Compound & Symmetry & System & Method & Remark & Result & measured \\
\hline
La$_2$Cu$_2$O$_5$ & Pbam & - & r²SCAN+U & - & bulk modulus 133 GPa & - \\
Mn$_2$Fe$_3$Ge(11$\bar{2}$3) & P6$_3$/mmc & - & r²SCAN & - & surface formation energy 1.84 J/m² & - \\
Sc$_3$InN$_4$ & P4/nmm & - & r²SCAN & - & formation energy -1.61 eV per atom & - \\
ordoñezite (zinc antimonate) & - & - & HSE & - & calculated VBM–CBM gap 2.77 eV & band gap 3.35 eV (powder, UV-vis diffuse reflectance) \\
CdAlBiSe & P3m1 & - & r²SCAN+D4 & with spin-orbit coupling & energy relative to competing phases 54 meV atom⁻¹ & - \\
Cd$_3$SeS$_2$ & Fdd2 & - & HSE & - & calculated direct band gap 1.89 eV & - \\
Mn$_5$PtAs$_2$ & P4/nmm & - & r²SCAN+rVV10 & - & volume per atom 15.5 Å³ per atom & - \\
HfTiCrMn$_3$ & R$\bar{3}$m & - & PBEsol+DMFT at 600 K with a fixed double counting & - & proportion of states on the magnetic ions at the poorer edge of the DMFT band gap, defined as 0 if the gap is absent or set by a broad band 0.00 % & - \\
Ta$_2$WSi(310) & P4$_2$/nbc & - & r²SCAN & - & surface formation energy 2.86 J/m² & - \\
KSrLaTi2ReO9 & P3m1 & - & r²SCAN+U & - & formation energy -3.03 eV per atom & - \\
MnFeO(PO4) & C2/c & - & r²SCAN+U & - & shear modulus 71 GPa; Young's modulus 184 GPa & - \\
Ti2CrMn2C2 & I4/mmm & - & GGA-PBEsol & - & shear modulus 129 GPa; Young's modulus 317 GPa & - \\
CaMnFe4O8 & F-43m & - & r²SCAN+U & - & highest magnetic moment on any atom 4.01 Bohr magnetons; saturation magnetization 1.07 T; ferromagnetic stabilization energy relative to the lowest competing magnetic order -80 meV per magnetic atom & - \\
CaMgTe$_2$ & P3m1 & - & r²SCAN+rVV10 & - & formation energy -1.36 eV per atom & - \\
CrO(PO4) & P42/mbc & - & r²SCAN+U & - & highest magnetic moment on any atom 0.82 Bohr magnetons; saturation magnetization 0.00 T; ferromagnetic stabilization energy relative to the lowest competing magnetic order -1 meV per magnetic atom & - \\
Co$_4$Pd(110) & I4/m & - & r²SCAN+rVV10 & - & surface formation energy 2.57 J/m² & - \\
NiSc$_2$F$_{10}$ & C2/m & - & r²SCAN & - & net spin moment 0.00 μB/atom & - \\
Zr$_3$PtB$_3$ & Cmcm & - & r²SCAN & the magnetic order is undecided & highest magnetic moment on any atom 0.14 Bohr magnetons; saturation magnetization 0.01 T; magnitude of the spin polarisation of the Fermi-level density of states 3 %; ferromagnetic stabilization energy relative to the lowest competing magnetic order 3 meV per magnetic atom & - \\
V3Co3GaGe2 & P-62m & (10-11) surface & r²SCAN & - & work function Φ 4.29 eV & - \\
Pd$_7$In$_5$ & P2/m & - & r²SCAN & - & ρ$_{calc}$ 10.73 g/cm^3; energy relative to competing phases 28 meV atom⁻¹; cohesive energy of the solid 3.95 eV per atom; DOS at the Fermi level 0.37 per eV per atom & - \\
Cu2CrO5 & C2/c & - & r²SCAN+U & - & highest magnetic moment on any atom 0.66 Bohr magnetons; saturation magnetization 0.00 T; ferromagnetic stabilization energy relative to the lowest competing magnetic order -30 meV per magnetic atom & - \\
CaTiN2 & Pmmn & (101) surface & r²SCAN & - & surface formation energy 1.28 J/m² & - \\
FeB-type manganese monoboride(210) & Pnma & - & r²SCAN & - & work function Φ 4.89 eV & - \\
FeCoSi & P$\bar{6}$2m & - & r²SCAN & - & net spin moment 1.03 μB/atom & - \\